Simulation summary

Task: estimate the hybrid DFT (HSE06) result for Zr2AlN [R3m] (on the lattice of Zr2GaN).
Answer: calculated Eg 0.00 eV

Experiment gives Cd0.25Zn0.75O (alloy, P63mc) a band gap of 2.46 eV (film, near-band-edge luminescence).
Q: What does DD-r2SCANH give for ordered Cd₀.₂₅Zn₀.₇₅O [R3m] (at 3 GPa)?
A: The calculated Eg is 2.13 eV.

Task: estimate the TPSS result for InAuI2 [C2/m] (+1% uniaxial strain along [100]).
Answer: calculated Eg 0.54 eV

Task: estimate the PBEsol+D3(BJ) result for ordered Ba₀.₅Sr₁.₅MgAs₂ [Cm] ([001] axis strained uniaxially by +0.75%).
Answer: calculated Eg 0.88 eV

Task: estimate the DFT (PBEsol) result for SrAg2PbCl6 [R-3] (+1.5% uniaxial strain along [1-100]).
Answer: calculated Eg 3.09 eV

Task: estimate the hybrid DFT (HSE06) result for ordered Mg₀.₇₅Zn₀.₂₅Te [P4̄3m] (under biaxial strain of +3% in the (111) plane).
Answer: calculated Eg 2.42 eV

Q: What does hybrid DFT (HSE06) give for NaGaAs [C2/m] (+3.38% shear, axes [001] and [010])?
A: The calculated Eg is 0.63 eV.

Task: estimate the DFT (r2SCAN) result for Ga₄N₃P [Cm] (constrained to the Al₄N₃P lattice) (remark: doubtful: the gap is so narrow that the bands may be crossed or inverted).
Answer: calculated Eg 0.14 eV

Task: estimate the DFT-LDA result for BaAg₂Ga₃ [P6/mmm].
Answer: calculated Eg 0.00 eV

Task: estimate the hybrid DFT (HSE06) result for ordered Y₃MgAl₀.₅In₁.₅ [I4mm].
Answer: calculated Eg 0.00 eV

Task: estimate the B3LYP result for CdI2-type silicon(IV) sulfide ([112̄0] axis strained uniaxially by +0.75%).
Answer: calculated Eg 2.74 eV

Q: What does hybrid DFT (HSE06) give for CdCu₂SnTe₃Se [Cm]?
A: The calculated Eg is 0.68 eV.

Q: What does hybrid DFT (HSE06) give for Ga₃Al₂P₄Bi [R3m]?
A: The calculated Eg is 0.00 eV.

Q: What does HISS give for LaCu₂Ga₃ [P6/mmm] (under biaxial strain of -0.8% in the (101̄0) plane)?
A: The calculated Eg is 0.00 eV.

Task: estimate the DFT (PBEsol) result for PdZrF₆ [R3̄].
Answer: calculated Eg 0.00 eV

Q: What does HISS give for NiPt₃Al₈ [Pm3̄m]?
A: The calculated Eg is 0.00 eV.